Formula & Symmetry & Case & Theory & Remark & Result & expt. \\
\hline
zinc sulfide (ZnS) & F-43m & at 12 gigapascals & PET-MAD-S 1.6 (machine-learned potential) & - & cell volume per atom 17 Å^3/atom & ZnS (F-43m) at ambient pressure: volume = 19.09 Å³/atom (diffraction) \\
Fe3WO6 & P-1 & - & DFT (r2SCAN) & - & magnetization M 0.0 μ_B/atom & - \\
MgSnS2 & P4/mmm & - & DFT (PBEsol) & - & formation energy per atom -0.9 eV per atom & - \\
HfTa4W2C7 & R3m & +1.5% biaxial strain in the (0001) plane & DFT (PBEsol) & - & calculated VBM–CBM gap 0.0 eV & - \\
AlInN₂ & P3m1 & +1% (0001) biaxial strain & DFT (PBE) & doubtful & static dielectric constant ε0 11 & - \\
PbSi₄CGe₄ & R3m & - & DFT (r2SCAN) & - & density of states N(E) averaged over approximately EF ± 0.2 eV 0.220 states/eV per atom & - \\
alpha-potassium borohydride & F-43m & under uniaxial strain of -1% in the [110] direction & DFT (r2SCAN) & - & calculated Eg (direct) 6.762 eV & - \\
MnVO4 & Cmmm & +2% biaxial strain in the (001) plane & DFT (r2SCAN) & - & magnetization M 0.7 μ_B/atom & - \\
NbTi₂TaSi₈ & Amm2 & - & DFT (r2SCAN) & - & density of states N(E) averaged over approximately EF ± 0.4 eV 0.369 states/eV per atom & - \\
mercury telluride (HgTe) & P3₂21 & - & DFT (r2SCAN) & - & cell volume per atom 33 Å^3/atom & HgTe (F-43m): volume = 33.50 Å³/atom (diffraction) \\
Al₂CuIrSc₄ & R-3m & - & DFT (PBE) & - & formation energy per atom -0.5 eV per atom & - \\
InYN₂ & Cmmm & - & PET-OMat-S (machine-learned potential) & - & cell volume per atom 14 Å^3/atom & - \\
chalcopyrite ZnGeAs2 & I-42d & - & PET-OMat-S (machine-learned potential) & without LO-TO splitting & highest Γ-point phonon frequency 258 cm^-1 & highest zone-centre phonon = 276 cm⁻¹ (room-temperature micro-Raman) \\
Ge₃SSeTe & P3m1 & - & WC & doubtful: it includes the strain energy of another functional's geometry & formation energy per atom -0.2 eV per atom & - \\
PbTiO2Te & P4/mmm & - & SevenNet-l3i5 (machine-learned potential) & - & elastic stiffness constant C44 3.13 GPa; isotropic Poisson ratio (VRH) 0.355 & - \\
VWO₄ & P2₁/c & ferromagnetic & DFT (r2SCAN) & doubtful: it includes the strain energy of another functional's geometry & formation energy per atom -2.4 eV per atom & - \\
Ga₃InO₆ & R3 & +3% biaxial (0001) strain at constant perpendicular cell length & DFT (LDA) & - & average nearest-neighbour interatomic distance 1.981 Å; min. O–1NN distance 1.953 Å; maximum distance from O to its first-shell neighbors 2.276 Å & - \\
Ga₂PSb & P3m1 & -1% (0001) biaxial strain & PBE+D3 & - & density of states N(E) averaged over approximately EF ± 0.2 eV 0.053 states/eV per atom & - \\
NiCu₂Ag & F-43m & fixed AgCu₂Al cell & revPBE & - & density of states N(E) averaged over approximately EF ± 0.2 eV 0.511 states/eV per atom; mean Fermi velocity ⟨vF⟩ 5.213 10⁵ m/s; maximum atom-resolved spin moment 0.000 μB & - \\
AlZn & R-3m & - & PET-OMAD-S (machine-learned potential) & - & cell volume per atom 15 Å^3/atom & - \\
WHfS₂Se₂ & - & free-standing 2D crystal, fixed HfZrS₂Se₂ cell & WC & - & workfunction 5.2 eV & - \\
FeCoPdNi & Pmm2 & on the lattice of FePtPdNi & DFT (PBEsol) & - & magnetization M 1.4 μ_B/atom & unstrained Fe0.25Co0.25Ni0.25Pd0.25 (alloy, Fm-3m): saturation moment per atom = 1.478 μB (magnetization isotherm at 50 K) \\
W₂ZnMgO₈ & P2 & +1% (001) biaxial strain & DFT (PBEsol) & - & calculated Eg (direct) 3.013 eV & - \\
VTaS₅ & Pm & - & r2SCAN+D3(BJ)-ATM & - & density of states N(E) averaged over approximately EF ± 0.2 eV 0.162 states/eV per atom & - \\